Simulation summary

Q: What does PET-MAD-S 1.6 (machine-learned potential) give for Cs2PbCl2At2 (space group I4/mmm) (at 1.5 GPa)?
A: The lowest Γ-point phonon frequency excluding acoustic modes (imaginary reported as negative) is 20.47 cm^-1.

Q: What does HISS give for ZnVAlO4 (space group Imma)?
A: The net magnetization is 0.29 Bohr magnetons per atom.

Task: estimate the DFT (PBEsol) result for KCaBN2 (space group I-4m2).
Answer: me* 0.52 m_e

Task: estimate the DFT (LDA) result for Zr3Ti2Zn (space group P4/mmm).
Answer: E_form -0.06 eV per atom

Q: What does TM give for L12 TiNi3?
A: The E_form is -0.45 eV per atom.
Experimentally, TiNi3 (P63/mmc) has a formation enthalpy of -140.16 kJ/mol (298 K).

Task: estimate the DFT (r2SCAN) result for ordered In0.25Al0.75P0.75Sb0.25 (space group Amm2) (on the lattice of GaAl3P3Sb).
Answer: average nearest-neighbor distance 2.410 Å and mean In-site bond distance (CN = 4) 2.558 Å

Q: What does DFT (LDA) give for SnSb2Te4 (space group R-3m) (+2.4% biaxial strain in the (0001) plane, other dimensions held) (remark: without LO-TO splitting)?
A: The top zone-centre optical mode is 156 cm^-1.
As measured, unstrained SnSb2Te4 (rhombohedral septuple-layer, R-3m) has a highest zone-centre phonon of 162.4 cm⁻¹ (single crystal, 300 K, Raman).

Task: estimate the SCAN+rVV10 result for CsNaOsO4 (space group I-4).
Answer: E_form -1.44 eV per atom

Q: What does r2SCAN+SOC give for Mo2PtB2 (space group Immm)?
A: The V/N is 11.4 Å³/atom.

Q: What does DFT (r2SCAN) give for ordered Sr0.5Ca0.5Cd (space group Amm2)?
A: The bulk resistivity at room temperature is 29.9 μΩ cm.

Q: What does DFT (PBEsol) give for ordered Hg0.75Zn0.25Se0.5Te0.5 (space group R3m)?
A: The E_form is -0.22 eV per atom.

Task: estimate the SevenNet-l3i5 (machine-learned potential) result for ordered Mg0.8Zn0.2Se (space group R3m) (+1.5% uniaxial strain along [1-100]).
Answer: V/N 26.5 Å³/atom

Task: estimate the DFT (r2SCAN) result for MgLaNS (space group P4/mmm) (remark: without LO-TO splitting).
Answer: top zone-centre optical mode 294 cm^-1

Task: estimate the hybrid DFT (HSE06) result for ordered Cd0.6Zn0.4Se0.6S0.2Te0.2 (space group Cm) (+2% uniaxial strain along [010]).
Answer: V/N 27.0 Å³/atom

Task: estimate the MACE-MPA-0 (machine-learned potential) result for Nb3Fe (space group Fm-3m) (on the lattice of Nb3Ru) (remark: without LO-TO splitting).
Answer: top zone-centre optical mode 219 cm^-1

Q: What does PET-OMAD-S (machine-learned potential) give for Ru4HfSi3 (space group Im-3m)?
A: The shear modulus (VRH average) is 122.1 GPa, the E_Hill is 314.2 GPa, the largest normal-mode wavenumber at the simulation cell's Brillouin-zone center is 296.6 cm^-1, the formation energy referenced to the Pm-3m phases of RuSi and RuHf is -11.26 meV atom⁻¹, the Poisson's ratio (Hill) is 0.287 and the vL (polycrystal) is 6.268 km s⁻¹.

Task: estimate the N12-SX result for chalcostibite CuSbS2 (space group Pnma) (+2.4% biaxial strain in the (100) plane, other dimensions held).
Answer: computed minimum vertical band gap 1.375 eV
In experiments on unstrained CuSbS2 (Pnma), the smallest direct gap is 1.6 eV (300 K, optical absorption).

Task: estimate the mTASK result for TiRuIrAl (space group F-43m).
Answer: me* 0.31 m_e

Task: estimate the DFT (r2SCAN) result for Sr2Ca2Mg2Sb3As (space group Cm).
Answer: hole effective mass (harmonic mean over directions) 0.403 m_e and largest normal-mode wavenumber at the simulation cell's Brillouin-zone center 269.2 cm^-1

Q: What does MACE-MPA-0 (machine-learned potential) give for LiRu2Si (space group Fm-3m) (on the lattice of LiCo2Si) (remark: without LO-TO splitting)?
A: The top zone-centre optical mode is 668 cm^-1.

Q: What does GW (G0W0@r2SCAN) give for NaCaCO3F (space group P-6m2)?
A: The computed minimum vertical band gap is 6.898 eV.

Task: estimate the WC result for BaMgNF (space group P4/nmm).
Answer: me* 0.40 m_e

Task: estimate the DFT (LDA) result for Hg2Al (space group P21/m).
Answer: E_form 0.03 eV per atom

Task: estimate the MACE-MPA-0 (machine-learned potential) result for CaLaZnIn (space group F-43m).
Answer: vL (polycrystal) 3.763 km s⁻¹, S-wave velocity of the polycrystalline material 2.161 km s⁻¹ and Debye temperature derived from elastic moduli 236.0 K

Q: What does PET-OMat-S (machine-learned potential) give for Ta2W2Ir (space group I4/mmm)?
A: The elastic modulus C44 is 93.58 GPa, the Poisson's ratio (Hill) is 0.369, the vL (polycrystal) is 4.415 km s⁻¹, the S-wave velocity of the polycrystalline material is 2.011 km s⁻¹ and the Debye temperature derived from elastic moduli is 264.1 K.

Q: What does DFT (LDA) give for SrRh2P2 (space group I4/mmm) (on the lattice of BaRh2P2)?
A: The lowest Γ-point phonon frequency excluding acoustic modes (imaginary reported as negative) is 71.48 cm^-1.

Task: estimate the DFT (r2SCAN) result for TaZnPtNi (space group I-4m2).
Answer: E_form -0.37 eV per atom

Task: estimate the PET-MAD-S 1.6 (machine-learned potential) result for ordered ZnSn0.75Ge0.25N2 (space group P1).
Answer: S-wave velocity of the polycrystalline material 3.430 km s⁻¹ and Debye temperature derived from elastic moduli 485.3 K

Q: What does DFT (r2SCAN) give for TiMnCoGe (space group F-43m)?
A: The lowest Γ-point phonon frequency excluding acoustic modes (imaginary reported as negative) is 237.8 cm^-1.

Q: What does DFT (PBEsol) give for ordered Sn0.25Si0.75 (space group P-4m2)?
A: The V/N is 23.2 Å³/atom.

Q: What does MACE-MPA-0 (machine-learned potential) give for Y2CuZnSb2O2 (space group P-4m2)?
A: The bulk elastic modulus is 77 GPa.

Task: estimate the PET-OMat-S (machine-learned potential) result for ordered Sn0.1Ge0.1Si0.8 (space group Cm).
Answer: vL (polycrystal) 6.780 km s⁻¹, S-wave velocity of the polycrystalline material 4.034 km s⁻¹ and Debye temperature derived from elastic moduli 474.7 K